AgAs2O6 in C2/c | r2SCAN | mean atomic volume 11 A^3/atom
Bi4TeS2 in R3m | r2SCAN | mean atomic volume 32 A^3/atom
KCN in Cmc21 | r2SCAN | mean atomic volume 16 A^3/atom
BaAl2Se2S2 in C2 | HSE06 | mean atomic volume 28 A^3/atom
LaCoNi4 in Cmmm | r2SCAN | mean atomic volume 14 A^3/atom
RbCuCrF6 in C2 | r2SCAN+rVV10 | mean atomic volume 14 A^3/atom
Sr2LaRuO6 in P2_1 | r2SCAN | mean atomic volume 15 A^3/atom
LiAlO2 in P6_3mc | HSE06 | mean atomic volume 8 A^3/atom; vs measured: LiAlO2 (P41212): volume 10.52 Å³/atom (diffraction)
Heusler LiPd2Ge | r2SCAN | mean atomic volume 14 A^3/atom
MgFe4Al8 in I4/mmm | r2SCAN | mean atomic volume 13 A^3/atom
CrTiV3N5 in Imm2 | PBE | mean atomic volume 9 A^3/atom
RbBa2Cr2F11 in I4/mmm | r2SCAN+U | mean atomic volume 17 A^3/atom
PClF2 in P2_1/c | r2SCAN+D4 | mean atomic volume 20 A^3/atom
CrNiRh in P2/m | r2SCAN | mean atomic volume 13 A^3/atom
CaNi2Si in R-3m | r2SCAN | mean atomic volume 15 A^3/atom; vs measured: CaNi2Si (P63/mmc): volume 17.16 Å³/atom (diffraction)
LiV3O6 in P1 | r2SCAN+U | mean atomic volume 10 A^3/atom
ordered PBr0.5Cl3.5 in P2_1 | r2SCAN+rVV10 | mean atomic volume 28 A^3/atom
AsHBr2 in Cmc2_1 | rev-vdW-DF2 | mean atomic volume 25 A^3/atom
Fe4CoNiIr2 in R-3m | r2SCAN | mean atomic volume 13 A^3/atom
Li2SrCdAs2 in Pmc21 | r2SCAN | mean atomic volume 22 A^3/atom
Li2MnAlTe4 in I-4 | PBE | mean atomic volume 30 A^3/atom
Cs2ZrO3 in Cmcm | r2SCAN | mean atomic volume 22 A^3/atom
Zr6Fe14Co8Zn in R3m | r2SCAN | mean atomic volume 14 A^3/atom
KBaFe2O6 in P4/mmm | r2SCAN | mean atomic volume 12 A^3/atom
PbSbO2I in Cmcm | HSE06 | mean atomic volume 22 A^3/atom
LuAlO3 in R3c | r2SCAN | mean atomic volume 10 A^3/atom
CrCl2 in I4/mmm | PBE | mean atomic volume 28 A^3/atom; vs measured: CrCl2 (Pnnm): volume 22.88 Å³/atom (diffraction)
Li2NiCu3Ge2 in P4/nmm | r2SCAN | mean atomic volume 12 A^3/atom
CuSi2N3 in Imm2 | r2SCAN | mean atomic volume 10 A^3/atom
LiY2CuSe4 in R-3m | r2SCAN | mean atomic volume 23 A^3/atom
BrF3 in Cmc2_1 | r2SCAN+rVV10 | mean atomic volume 15 A^3/atom; vs measured: volume 16.07 Å³/atom (diffraction)
RbNaFe2O4 in Pc | PBE | mean atomic volume 17 A^3/atom